Cd6SSe5 in R3, no. 146, neutral cadmium monovacancy (VCd) (site 4 of 4), 24-atom cell by DFT (r2SCAN) (remark: doubtful: the moment doesn't fit the electron count, so bands are partly filled on this k-mesh) → calculated largest eigenvalue gap in the neighborhood of the Fermi level 1.109 eV, calculated ε(lowest unoccupied) − ε(highest occupied) 0.000 eV
GeSi5N8 in I-4, no. 82, gallium dopant on a silicon site (GaSi) (site 2 of 2), 1 in 10 by PBE+D3(BJ) → calculated largest eigenvalue gap in the neighborhood of the Fermi level 3.155 eV, calculated ε(lowest unoccupied) − ε(highest occupied) 0.000 eV
TiSn3S7Se in Cm, no. 8, neutral sulfur self-interstitial (S_i), 24-atom cell by DFT (r2SCAN) → calculated largest eigenvalue gap in the neighborhood of the Fermi level 0.564 eV, calculated ε(lowest unoccupied) − ε(highest occupied) 0.564 eV
CsNiCl3-type cesium cadmium tribromide, gold dopant on a cadmium site (AuCd), 1 in 6 by HSE06@PBE → calculated largest eigenvalue gap in the neighborhood of the Fermi level 1.652 eV, calculated ε(lowest unoccupied) − ε(highest occupied) 1.335 eV, total magnetization of the cell 1 μB, maximum local spin moment 0.355 μB [experimental value: undoped CsCdBr3 (P63/mmc): optical gap 4.1 eV (experimental value quoted from earlier work)]